How well do first-principles methods describe PdCd (P4/mmm)?

Lattice constant c. Calculations give 3.673 Å with DFT-PBEsol and 3.685 Å with DFT-r2SCAN. Experiment gives 3.631 Å (diffraction) and 3.623 Å (296 K, powder XRD).

Volume. Calculations give 17.6 Å³/atom with SevenNet-0 (machine-learned potential), 16.9 Å³/atom with DFT-r2SCAN, 17.09 Å³/atom with DFT-HSE06, 17.13 Å³/atom with HSE03+SOC, 16.46 Å³/atom with AM05, 17.62 Å³/atom with SevenNet-l3i5 (machine-learned potential), 16.62 Å³/atom with r²SCAN+rVV10, 17.46 Å³/atom with DFT-PBE, 17.99 Å³/atom with BEEF-vdW, 15.88 Å³/atom with DFT (LDA), 16.56 Å³/atom with DFT-PBEsol, 17.56 Å³/atom with PET-OMat-S (machine-learned potential), 16.71 Å³/atom with r²SCAN+D3(BJ)-ATM and 16.65 Å³/atom with TM. Experiment gives 16.64 Å³/atom (diffraction).

Lattice constant a. Calculations give 3.039 Å with DFT-r2SCAN and 3.003 Å with DFT-PBEsol. Measurements give 3.028 Å (diffraction) and 3.032 Å (296 K, powder XRD).